Calculated properties

PBE0@PBE predicts that hexagonal La2O3 has a calculated direct gap Eg,dir of 6.574 eV. In experiments on La2O3 (C-form, Ia-3), the optical gap is 5.6 eV (film, onset of strong absorption, UV absorption edge). HSEsol gives ScGaAlN3 [I4mm] (applied [110]–[001] shear of +4.5%) a calculated direct gap Eg,dir of 1.818 eV. PBE0@PBE predicts that MgCN2 [R-3m] has a calculated direct gap Eg,dir of 6.653 eV. r²SCAN+D3(BJ) gives GaAl2P3 [I-4m2] (+1.6% uniaxial strain along [001]) a calculated direct gap Eg,dir of 2.246 eV. HSE06 gives c-Si a calculated direct gap Eg,dir of 3.344 eV. In experiments on it, the smallest direct gap is 3.4 eV (diamond, approximate). HSE06 predicts that β-Mg3As2 [P-3m1] has a calculated direct gap Eg,dir of 1.697 eV. Experimentally, Mg3As2 (cubic, Ia-3) has a band gap of 2.6 eV. GW (G0W0@PBE) predicts that B3 BeS (-1.5% strain applied along the [111] axis) has a calculated direct gap Eg,dir of 7.148 eV. PBEsol+D3(BJ) gives zinc-blende BP [F-43m] (+2.4% (001) biaxial strain, out-of-plane dimension fixed) a calculated direct gap Eg,dir of 3.100 eV. In experiments on BP (F-43m), the smallest direct gap is 4.25 eV (film, photo- and electroreflectance). PBEsol+D3 gives Na2HgO2 [I4/mmm] a calculated direct gap Eg,dir of 1.775 eV. GW (G0W0@PBEsol) predicts that ordered In0.5Al0.5P [P-4m2] (+1.6% equibiaxial strain in (100)) has a calculated direct gap Eg,dir of 2.140 eV. Experiment gives In0.5Al0.5P (alloy, F-43m) a smallest direct gap of 2.69 eV (film, 5 K). HSE06 predicts that ordered Ge0.75Si0.25 [P-4m2] ([001] axis strained by +4.5%, remaining dimensions unchanged) has a calculated direct gap Eg,dir of 1.032 eV. HSE06 predicts that CdAs2O6 [P-31m] has a calculated direct gap Eg,dir of 4.224 eV.